{"compound": "Ta5V5Ru2", "space_group": "Pmmm", "system": "(1+1) SL", "method": "optB86b-vdW", "remark": "doubtful: it includes the strain energy of another functional's geometry", "heat of formation [eV atom⁻¹]": -0.13}
{"compound": "ordered FeCo2Al0.5Ga0.5", "space_group": "P4/nmm", "system": "(2+2) SL", "method": "WC", "DOS near EF (about ±0.4 eV) [states/eV per atom]": 0.509, "spin polarization ratio near the Fermi energy [%]": -14.25, "maximum site-projected spin moment [μB]": 2.664}
{"compound": "ordered Hg0.5Cd0.5S0.5Te0.25Se0.25", "space_group": "R3m", "system": "(2+2) SL", "method": "r2SCAN", "mass per unit volume [g/cm3]": 6.431, "mean NN distance [Å]": 2.608, "unit-cell edge length a [Å]": 4.338, "unit-cell parameter c [Å]": 85.22, "average bond length from Te to its 4 closest atoms [Å]": 2.792, "average bond length from Se to its 4 closest atoms [Å]": 2.666}
{"compound": "ScGaInAlN4", "space_group": "Pm", "system": "1 + 1 superlattice", "method": "r2SCAN", "mass per unit volume [g/cm3]": 5.046, "mean NN distance [Å]": 1.964, "unit-cell edge length a [Å]": 5.315, "cell length b [Å]": 3.322, "unit-cell parameter c [Å]": 5.824, "lattice angle β of the conventional cell [°]": 90.14}
{"compound": "MnCoZn2", "space_group": "P4/mmm", "method": "PBEsol", "single-crystal elastic constant C11 [GPa]": 174.2, "single-crystal elastic constant C12 [GPa]": 144.7, "single-crystal elastic constant C13 [GPa]": 121.4, "single-crystal elastic constant C33 [GPa]": 175.9, "single-crystal elastic constant C44 [GPa]": 103.3, "νH": 0.326}
{"compound": "Na2SrS2", "space_group": "P-3m1", "method": "r2SCAN", "electron effective mass m* [mₑ]": 0.30}
{"compound": "MnFeCo2Si2", "space_group": "Pmc21", "system": "1 + 1 superlattice", "method": "PBEsol", "net spin moment [μB/atom]": 0.90}
{"compound": "Pb3SeSI2", "space_group": "Cm", "system": "(1+1) SL", "method": "r2SCAN", "average bond length from S to its 5 closest atoms [Å]": 2.933, "average bond length from Se to its 5 closest atoms [Å]": 3.012}
{"compound": "CsAuHgTeSe", "space_group": "Aem2", "system": "(1+1) SL", "method": "PET-OMat-S (machine-learned potential)", "cell volume per atom [Å^3/atom]": 37.0}
{"compound": "NbSeTe", "system": "2D form", "method": "LDA", "remark": "doubtful", "workfunction [eV]": 5.31}
{"compound": "VPdPt4", "space_group": "C2/m", "method": "HSE06", "calculated bandgap energy [eV]": 0.00}
{"compound": "Ti3Ag", "space_group": "Pm-3n", "method": "rSCAN", "remark": "doubtful: it includes the strain energy of another functional's geometry", "heat of formation [eV atom⁻¹]": 0.02}
{"compound": "Sc4Au2TlCd", "space_group": "P4/mmm", "system": "(2+2) SL", "method": "WC", "DOS near EF (about ±0.4 eV) [states/eV per atom]": 0.912}
{"compound": "ZrPd2Zn", "space_group": "P63/mmc", "method": "LDA", "remark": "doubtful: it includes the strain energy of another functional's geometry", "heat of formation [eV atom⁻¹]": -0.69}
{"compound": "ordered InP0.5As0.25Sb0.25", "space_group": "I-4", "method": "rSCAN", "orientationally averaged effective hole mass (harmonic average) [mₑ]": 0.086}
{"compound": "Mo2CoNi", "space_group": "Pmm2", "method": "PET-OMat-S (machine-learned potential)", "B0 [GPa]": 240}
{"compound": "ordered Hf0.5Ti0.5V3", "space_group": "P4mm", "system": "(1+1) SL", "method": "MN15-L", "DOS near EF (about ±0.4 eV) [states/eV per atom]": 1.469}
{"compound": "ordered TaVGe0.5Si0.5", "space_group": "P4mm", "method": "SevenNet-0 (machine-learned potential)", "single-crystal elastic constant C44 [GPa]": 55.52, "νH": 0.424}
{"compound": "ordered Ba0.5Sr0.5Ag2Pd", "space_group": "Amm2", "system": "(1+1) SL", "method": "PBEsol", "heat of formation [eV atom⁻¹]": -0.27}
{"compound": "damiaoite (PtIn2)", "method": "SevenNet-l3i5 (machine-learned potential)", "polycrystalline longitudinal elastic wave velocity vl [km/s]": 3.325, "S-wave velocity of the polycrystalline material [km/s]": 1.326, "ΘD (elastic) [K]": 157.9}
{"compound": "ordered Zr0.5Ti0.5Ge2", "space_group": "P2/c", "system": "(2+2) SL", "method": "r2SCAN", "cell volume per atom [Å^3/atom]": 17.0}
{"compound": "HfWSi", "space_group": "Pnma", "method": "PBEsol", "cell volume per atom [Å^3/atom]": 16.3}
{"compound": "Ba2PtCuBiSb", "space_group": "P-6m2", "system": "(1+1) SL", "method": "BLYP", "remark": "doubtful: it includes the strain energy of another functional's geometry", "heat of formation [eV atom⁻¹]": -0.82}
{"compound": "NiGe2", "space_group": "Pnnm", "method": "r2SCAN+rVV10", "calculated bandgap energy [eV]": 0.00}
{"compound": "ordered Sn0.5Ge0.5O2", "space_group": "Cmmm", "system": "(1+1) SL", "method": "PET-OMat-S (machine-learned potential)", "B0 [GPa]": 185}
{"compound": "Mn2Cu5Ni5", "space_group": "Pmm2", "system": "(1+1) SL", "method": "HSE06", "remark": "not the ground state; doubtful: it includes the strain energy of another functional's geometry", "heat of formation [eV atom⁻¹]": 0.03}
{"compound": "Gd2VAsO8", "space_group": "Pmma", "system": "(2+2) SL", "method": "r2SCAN", "heat of formation [eV atom⁻¹]": -2.95}
{"compound": "omega-Ta", "space_group": "P6/mmm", "method": "r2SCAN", "cell volume per atom [Å^3/atom]": 18.4, "observed": "Ta (P-421m): volume 18.34 Å³/atom (diffraction)"}
{"compound": "Rb2MnBr2Cl2", "space_group": "Cmm2", "system": "2 + 2 superlattice", "method": "PET-OMat-S (machine-learned potential)", "remark": "not the ground state", "cell volume per atom [Å^3/atom]": 33.3}
{"compound": "Mo4Co2CuNi", "space_group": "Pmm2", "system": "1 + 1 superlattice", "method": "LDA", "DOS near EF (about ±0.4 eV) [states/eV per atom]": 0.856}
{"compound": "Ni4BC", "space_group": "P-6m2", "system": "(1+1) SL", "method": "HSE06", "remark": "doubtful: it includes the strain energy of another functional's geometry", "heat of formation [eV atom⁻¹]": 0.16}
{"compound": "Cs4Cd4P2BiSb", "space_group": "P4mm", "system": "(2+2) SL", "method": "r2SCAN", "remark": "doubtful: the k-mesh, or the interpolation on it, may be too coarse", "unit-cell edge length a [Å]": 4.799, "unit-cell parameter c [Å]": 35.32}